Calculated properties

[PBEsol] ZnSnO3 (space group R-3c): volume = 11.4 Å³ per atom
[HSE06] LiSbS (space group P2₁/m, monoclinic): volume = 23.4 Å³ per atom
[HSE06] ZrTi₂TaN (space group P4/mmm, tetragonal): volume = 15.5 Å³ per atom
[r2SCAN] SrRhO₆I (space group P312, trigonal): volume = 14.0 Å³ per atom
[HSE06] ordered Mg₀.₅Zn₀.₅Ag (space group P4/mmm, tetragonal): volume = 17.1 Å³ per atom [experiment: Mg0.5Zn0.5Ag (Fm-3m): volume = 16.78 Å³/atom (diffraction)]
[HSE06] cadmium germanium phosphide chalcopyrite: volume = 22.5 Å³ per atom [experiment: volume = 22.15 Å³/atom (diffraction)]
[HSE12s] Zn2SiGeP4 (space group I-4): volume = 19.6 Å³ per atom
[HSE06] CsCu3STe (space group Cm) (remark: doubtful: it relaxed to a cell whose proportions differ from the given one's by over 8%): volume = 32.3 Å³ per atom
[MACE-MPA-0 (machine-learned potential)] pyrite-type lead dioxide: volume = 13.6 Å³ per atom [experiment: PbO2 (P42/mnm): volume = 13.87 Å³/atom (diffraction)]
[PBEsol] titanium orthosilicate (space group I4₁md, tetragonal): volume = 9.1 Å³ per atom
[PBEsol] Ti₃Fe₃As₂P (space group P6̄, hexagonal): volume = 12.8 Å³ per atom
[r2SCAN] Mg₃HgSe₃Te (space group Pm, monoclinic): volume = 28.6 Å³ per atom
[HSE06+D3] In₂TeS₄ (space group C2/m, monoclinic): volume = 27.4 Å³ per atom
[PBEsol] Sr₂NiCu₃Si₂ (space group P3m1, trigonal): volume = 18.8 Å³ per atom
[HSE06+D3] Y₂GeCl₂ (space group R3̄m, rhombohedral): volume = 26.9 Å³ per atom
[r2SCAN] Cu₃Ni₃Sb₂ (space group Fmmm, orthorhombic): volume = 13.4 Å³ per atom
[SevenNet-l3i5 (machine-learned potential)] zinc oxide (space group I4/m, tetragonal): volume = 14.7 Å³ per atom [experiment: ZnO (P63mc): volume = 11.90 Å³/atom (298 K, diffraction)]
[r2SCAN+SOC] YbAuIn2 (space group Cmcm): volume = 22.9 Å³ per atom [experiment: volume = 23.16 Å³/atom (diffraction)]
[PET-OMat-S (machine-learned potential)] MnFeB₂ (space group Amm2, orthorhombic): volume = 8.2 Å³ per atom
[PBEsol] Mg2STe (space group I-42d): volume = 27.4 Å³ per atom
[PET-MAD-S 1.6 (machine-learned potential)] K₂CuNbS₄ (space group Fddd, orthorhombic): volume = 26.5 Å³ per atom [experiment: volume = 26.50 Å³/atom (diffraction)]
[PBEsol] Ba₄Sn₃TeS₁₂ (space group Pm, monoclinic): volume = 25.3 Å³ per atom
[r2SCAN+SOC] α-ZrSi (space group Pnma): volume = 17.7 Å³ per atom [experiment: volume = 17.41 Å³/atom (diffraction)]
[MACE-MPA-0 (machine-learned potential)] Sc₄O (space group Cmce, orthorhombic): volume = 19.4 Å³ per atom